Calculated properties

Crystal  Symmetry  Case  expt.  Method  Remark  Result
Co2GeLaSb  #129  -  -  r2SCAN meta-GGA  -  E_f -0.53 eV atom⁻¹
Cd3Mg2Te5  R3m  +2.4% biaxial strain in the (0001) plane  -  DFT (PBEsol)  -  hole eff. mass (directional harmonic avg.) 0.275 m0; strain energy per atom 7.799 meV/atom; direction-averaged in-plane stress σip (positive for tension) 1.574 GPa
MoN2W  #187  -  -  r2SCAN meta-GGA  -  ρ 12.58 g/cm3; average nearest-neighbour interatomic distance 2.169 angstrom; unit-cell parameter a 2.859 angstrom; unit cell dimension c 5.740 angstrom; W-site bond length averaged over the 6 nearest neighbours 2.150 angstrom
FeNi4Ru  #47  -  -  r2SCAN meta-GGA  doubtful: it includes the strain energy of another functional's geometry  E_f 0.03 eV atom⁻¹
Co2Si2Zr  #139  (100) biaxial strain, ε∥ = +3%, ε⊥ = 0  -  MACE-MPA-0 (machine-learned potential)  -  strain energy per atom 32.29 meV/atom; direction-averaged in-plane stress σip (positive for tension) 11.65 GPa
As4S3Se2  #15  ε_[100] = -3.6%, uniaxial  -  r2SCAN+D3(BJ)  doubtful  extinction coefficient at 589 nm 0.904
monoclinic Nb12O33W  -  +1% equibiaxial strain in (100)  Nb12O33W (C2): a = 22.3, b = 3.828, c = 17.749 Å (single crystal, single-crystal X-ray diffraction, on the paper's own axes)  HSE06 hybrid DFT  -  unit-cell parameter a 22.22 angstrom; b lattice parameter 3.848 angstrom; unit cell dimension c 17.95 angstrom; ρ 4.755 g/cm3; average nearest-neighbour interatomic distance 1.846 angstrom; shortest center-to-vertex distance in the Nb coordination polyhedron 1.774 angstrom
RuY  #221  ε_[111] = -1.5%, uniaxial  -  SevenNet-l3i5 (machine-learned potential)  -  cell volume per atom 19.8 A^3/atom